DFT results

Calculations on neutral V<sub>Cl</sub> in a sheet of LaH<sub>2</sub>Cl (72-atom cell, from the pure elements) with WC (remark: doubtful: it includes the strain energy of another functional's geometry) yield a formation energy of 4.34 eV. Calculations on Ta<sub>Nb</sub> in tetragonal Ti-Nb-Sn compound TiNb<sub>2</sub>Sn (space group P4<sub>2</sub>/mmc) (1 in 16) with OFR2 (remark: doubtful: it includes the strain energy of another functional's geometry) yield a substitution energy of 0.24 eV. With AM05, we obtain for the (110) surface of cubic Mn-Co-Zn compound Mn<sub>2</sub>CoZn (space group F-43m) (4.0 Å film) (remark: doubtful) a density of states within about 0.2 eV of the Fermi level of 0.796 states/eV per atom and a spin polarisation near the Fermi level of -57.73 %. Calculations on triclinic hafnium tin selenide HfSn<sub>3</sub>Se<sub>8</sub> (space group P-1) with LDA yield a computed gap between filled and empty levels of 0.000 eV. Calculations on the (10-10) surface of trigonal magnesium zinc fluoride MgZn<sub>2</sub>F<sub>6</sub> (space group P-31m) (13.3 Å film) with HSE06 yield a surface energy of 0.70 J/m². Calculations on the (010) surface of AgGaO2 (space group Pna21) (14.2 Å film) with HSE06 yield an ionization energy of 6.83 eV. Calculations on orthorhombic tantalum molybdenum sulfide TaMoS<sub>4</sub> (space group Pmma) with r2SCAN+rVV10 yield a density of states within about 0.4 eV of the Fermi level of 0.433 states/eV per atom. Calculations on monoclinic Fe-Co-Ni-Pt compound Fe<sub>3</sub>Co<sub>3</sub>NiPt (space group C2/m) with HSE06 (remark: doubtful: it relaxed to a cell whose proportions differ from the given one's by over 8%) yield a density of states within about 0.4 eV of the Fermi level of 0.257 states/eV per atom, a spin polarisation near the Fermi level of -23.74 %, a shear modulus (Hill average) of 55.42 GPa, a Young's modulus (Hill average) of 148.6 GPa, a largest spin moment on one atom of 3.431 μB and a Poisson's ratio (Hill average) of 0.341. With LDA, we obtain for monoclinic tantalum vanadium nitride TaV<sub>2</sub>N (space group C2/m) a density of states within about 0.2 eV of the Fermi level of 0.615 states/eV per atom and a mean Fermi velocity of 3.113 10⁵ m/s. With MS-B86bl, we obtain for neutral H<sub>i</sub> in hexagonal Mg-Pd-Ag compound Mg<sub>3</sub>Pd<sub>2</sub>Ag<sub>3</sub> (space group P-62m) (24-atom cell) a density of states within about 0.4 eV of the Fermi level of 0.311 states/eV per atom. Calculations on tetragonal indium niobate (space group I4<sub>1</sub>/a) with BEEF-vdW yield a volume of 12.1 Å³ per atom. Experimentally, InNbO4 (P2/c) has a volume of 11.96 Å³/atom (diffraction). With MACE-MPA-0 (machine-learned potential), we obtain for monoclinic Y-Ni-Ru-Ga compound Y<sub>4</sub>Ni<sub>3</sub>RuGa (space group Cm) a shear modulus (Hill average) of 30.62 GPa, a Young's modulus (Hill average) of 81.84 GPa, a highest zone-centre vibration of the computed cell of 212.9 cm⁻¹, an energy of mixing from Y4Ni4Ga and Y4Ru4Ga in the C2/m structure of -17.14 meV/atom, a Poisson's ratio (Hill average) of 0.336 and a longitudinal speed of sound in a polycrystal of 4.380 km/s.